Computed values

TiZr2 (P6/mmm) by PBEsol → E_f 0.05 eV atom⁻¹
orthorhombic Sr2PdGa3 (Pmm2, no. 25) by PET-OMAD-S (machine-learned potential) → G_VRH 22.70 GPa, VRH Young's modulus 58.48 GPa, isotropic Poisson ratio (VRH) 0.288, longitudinal acoustic velocity (polycrystalline average) 3.706 km/s, transverse wave speed c_T in a polycrystalline solid 2.022 km/s, Debye temperature derived from elastic moduli 231.3 K
Sn4STe3 (R-3m), +2% uniaxial strain along [11-20], other dimensions held by PET-OMAD-S (machine-learned potential) → E_strain 2.704 meV atom⁻¹, σ_uniaxial (tensile > 0) 1.450 GPa
orthorhombic MoCu3 (Pmmm, no. 47) by PBEsol (remark: doubtful) → N(E) within ~0.2 eV of E_F 0.630 states/eV per atom
orthorhombic LaYO3 (Pnma) by r2SCAN (remark: without LO-TO splitting) → top zone-centre optical mode 608 cm⁻¹
tetragonal mercury telluride (P42/mnm, no. 136), +1.5% biaxial strain in the (001) plane by PBE0 → E_strain 2.821 meV atom⁻¹, half-trace of the in-plane stress tensor (compression negative) 0.810 GPa
C15 TiCo2 (Fd-3m, no. 227), +5.4% shear strain between [001] and [110] by HSE06 → N(E) within ~0.2 eV of E_F 0.889 states/eV per atom, E_strain 7.774 meV atom⁻¹, shear stress τ 5.166 GPa
SnSi2 (C2/m) by PBEsol → E_f 0.09 eV atom⁻¹
monoclinic TaPtPd4 (P2/m, no. 10) by PBEsol → volume 15.0 A^3/atom
tetragonal MgAg2Cu (I4/mmm, no. 139), -1.2% biaxial strain in the (110) plane by EAM (force field) → lowest optical phonon frequency at Γ (imaginary shown as negative) 114.2 cm⁻¹
orthorhombic B3As2Sb (Imm2, no. 44) by r2SCAN → static k value 10.2
tetragonal InGa4Bi5 (I-4m2, no. 119) by HSE06 → volume 33.3 A^3/atom
orthorhombic TiNbFe (Imma, no. 74) by HSE06 → computed band gap E_g 0.00 eV
hexagonal Zn4InGaO7 (P63/mmc, no. 194) by RS-DDH → computed direct band gap 3.422 eV
hexagonal AgNi2Cu3 (P6/mmm, no. 191) by HSE06 → computed band gap E_g 0.00 eV
CaC2-type barium peroxide, -3% biaxial strain in the (110) plane by HSE06 → unit-cell edge length a 3.787 angstrom, c 6.653 angstrom, theoretical density 5.901 g/cc, mean nearest-neighbour (NN) spacing 1.838 angstrom, d_min(Ba–first shell) 2.597 angstrom, maximum first-shell Ba–neighbour separation r_max 2.840 angstrom [lab value: unstrained BaO2 (C11, I4/mmm): a = 3.79 Å; unstrained BaO2 (tetragonal, I4/mmm): density 5.43 g/cm³]
wurtzite gallium phosphide (P63mc, no. 186), -1.5% biaxial strain in the (10-10) plane by LDA → volume 19.3 A^3/atom [lab value: unstrained GaP (F-43m): volume 20.24 Å³/atom (diffraction)]
stannite-type Cu2CdSiTe4, +1% biaxial strain in the (110) plane by r2SCAN (remark: without LO-TO splitting) → top zone-centre optical mode 345 cm⁻¹
rhombohedral thorium nitride fluoride (R-3m, no. 166), +1.5% biaxial strain in the (0001) plane by PBEsol → E_strain 5.916 meV atom⁻¹, half-trace of the in-plane stress tensor (compression negative) 4.019 GPa
tetragonal V5Fe (P4/mmm, no. 123) by HSE06 → computed band gap E_g 0.00 eV
monoclinic Li2YRhO4 (P2/m, no. 10) by PBEsol → K_0 109 GPa
tetragonal ZrRhAu2 (P4/mmm, no. 123) by SCAN → E_f -0.61 eV atom⁻¹
hexagonal YHfB4 (P6/mmm, no. 191), 1 + 1 superlattice by PBEsol → computed band gap E_g 0.00 eV
orthorhombic InAl3P3Sb (Pmm2, no. 25), +3% biaxial strain in the (001) plane, other dimensions held by PBEsol → E_strain 19.56 meV atom⁻¹, half-trace of the in-plane stress tensor (compression negative) 4.293 GPa